| Crystal | Space group | Case | Method | Theoretical band gap [eV] | lab value |
|---|---|---|---|---|---|
| double perovskite MgLa2GeO6 | - | at 15 GPa | mTASK | 6.04 | - |
| PtRhCuAl | P42/mmc, tetragonal | - | hybrid DFT (HSE06) | 0.00 | - |
| MgZn2SSe2 | I-4m2, tetragonal | - | DFT (r2SCAN) | 2.52 | - |
| CsYIn2Br6 | R3, rhombohedral | - | HISS | 4.19 | - |
| TaSn | Cmmm, orthorhombic | - | hybrid DFT (HSE06) | 0.00 | - |
| palmierite-type Ba3V2O8 | - | -1.5% uniaxial strain along [1-100] | hybrid DFT (HSE06) | 5.37 | unstrained Ba3V2O8 (rhombohedral, R-3m): optical gap 4.0 eV (fundamental absorption boundary, optical absorption) |
| RhAsTe | P213 | on the lattice of RhAsSe | DD-RSH-CAM+SOC | 0.75 | - |
| SiC | P-6m2, hexagonal | at 2 GPa | LDA (VWN) | 1.52 | SiC (4H, P63mc) at ambient pressure: band gap 3.27 eV (indirect, exciton gap) |
| Nb2Ga | P-62m, hexagonal | - | r2SCAN+SOC | 0.00 | - |
| Mg2ZnO3 | I4/mmm | -1.2% uniaxial strain along [110] | PBE0 | 4.99 | - |
| Pb2Zn3S3Se2 | R3m | - | hybrid DFT (HSE06) | 1.21 | - |
| BaZnGe | Cmcm, orthorhombic | - | hybrid DFT (HSE06) | 0.00 | - |
| WMo2Al | Ama2, orthorhombic | - | hybrid DFT (HSE06) | 0.00 | - |
| ordered In0.25Ga0.75P | Amm2, orthorhombic | - | hybrid DFT (HSE06) | 1.98 | - |
| MgPbCdZnTe4 | P2/m, monoclinic | - | B3PW91 | 0.78 | - |
| CaAl2Si2-type BaCd2As2 | P-3m1 | - | hybrid DFT (HSE06) | 0.95 | band gap 0.73 eV (powder, photoluminescence) |